- tetragonal CePdAl3, (100) slab, 8.5-Å-thick slab: r²SCAN density of states N(E) averaged over approximately E_F ± 0.2 eV 1.668 states/eV per atom
- hexagonal NbCrGaC (P63mc, #186): SevenNet-l3i5 (machine-learned potential) volume 13.2 Å3/atom
- tetragonal Pd5SnSi (P4/mmm, #123), neutral Si monovacancy (V_Si), pure-element reservoirs, 28-atom supercell: r²SCAN E_f 3.83 eV
- hexagonal Ba5Ga2Al3Sn (P-6m2, #187), neutral Ga on the Sn site (Ga_Sn), pure-element reservoirs, 44-atom supercell: r²SCAN E_f 1.47 eV
- tetragonal ordered PbSe0.5Te0.5 (P4/nmm, #129), (001) slab, 12.6-Å-thick slab: HSE VBM depth below vacuum 4.69 eV
- tetragonal SrIr2Si2 (I4/mmm, #139): GGA-PBEsol density of states N(E) averaged over approximately E_F ± 0.4 eV 0.295 states/eV per atom
- Hf3TiTe8 (R-3m): r²SCAN density of states N(E) averaged over approximately E_F ± 0.4 eV 0.275 states/eV per atom
- orthorhombic AgCNS (Pnnm, #58), S-site Ge (Ge_S), 1 of 8 replaced: HSE substitution energy E_sub 2.39 eV
- AuBi2F12 (P-1): rVV10 lattice constant a 5.149 angstrom, lattice constant b 5.375 angstrom, lattice parameter c 8.495 angstrom, theoretical density 6.434 g/cc, mean NN distance 2.071 angstrom, mean interlayer spacing ⟨d⟩ 4.605 angstrom
- orthorhombic Ag2HgGeSe2Te2 (Fmm2, #42): GGA-PBEsol E_form -0.10 eV atom⁻¹
- tetragonal Sr2MgPd4Si3 (P-4m2, #115), Si-site Pb (Pb_Si) (4-fold site), 1 of 12 replaced: r²SCAN+rVV10+SOC density of states N(E) averaged over approximately E_F ± 0.4 eV 0.482 states/eV per atom
- cubic MgCo6GaC2 (Fm-3m, #225), neutral Co on the Mg site (Co_Mg), 40 atoms per supercell: optB86b-vdW density of states N(E) averaged over approximately E_F ± 0.4 eV 0.940 states/eV per atom, spin polarization near E_F -22.55 %, largest on-site spin moment 2.160 Bohr magnetons
- inverse perovskite Ca3SnO: r²SCAN volume 22.5 Å3/atom; vs observed: volume 22.59 Å³/atom (diffraction)
- hexagonal NbPdGe (P-62m, #189), neutral Nb on the Pd site (Nb_Pd), pure-element reservoirs, 27-atom supercell: r²SCAN+SOC (remark: doubtful: it includes the strain energy of another functional's geometry) E_f -0.20 eV
- NaCu4S4 (P-3m1), neutral Na vacancy, 36-atom cell, from the pure elements: r²SCAN E_f 2.04 eV
- W2S2SeTe (P3m1), Po substituting for Te (site 1 of 2), 1 in 8: r²SCAN+rVV10 substitution energy E_sub 0.74 eV
- trigonal GaB5P6 (P3m1, #156), P-site O (O_P) (site 2 of 6), x_O = 5.56%: r²SCAN density of states N(E) averaged over approximately E_F ± 0.4 eV 0.061 states/eV per atom
- trigonal Ba3Fe2AlO9 (P-3m1, #164), Ba-site Sr (Sr_Ba) (site 2 of 2), 1 of 9 replaced: r²SCAN+rVV10 (remark: doubtful: the cells may differ in a second way, such as a distortion that only some of them made, so their differences needn't come from the stated change) substitution energy E_sub -0.48 eV
- orthorhombic Ga (Cmcm, #63), (010) slab, 12.0-Å-thick slab: r²SCAN+D3(BJ) E_vac − E_F 4.47 eV; vs observed: Ga (Cmce): work function 4.12 eV (photoelectric)
- double perovskite Ba2NiOsO6, Ba-site La (La_Ba), 1 of 8 replaced: GGA-PBEsol substitution energy E_sub -1.71 eV
- trigonal VCo2NiSi5 (P3m1, #156), (11-20) slab, 5.6-Å-thick slab: r²SCAN (remark: doubtful: the cells may differ in a second way, such as a distortion that only some of them made, so their differences needn't come from the stated change) E_vac − E_F 4.84 eV
- Ni2B (I4/mcm), Cd substituting for Ni, 1 in 16: HSE density of states N(E) averaged over approximately E_F ± 0.4 eV 0.349 states/eV per atom
- tetragonal Li2BaSiTe4 (I-42m, #121), (100) slab, 15.0-Å-thick slab: SOGGA (remark: doubtful: it includes the strain energy of another functional's geometry) surface energy γ 0.35 J/m2
- rhombohedral FeIr2Pd (R-3m, #166), (11-20) slab, 8.1-Å-thick slab: GGA-PBEsol E_vac − E_F 4.80 eV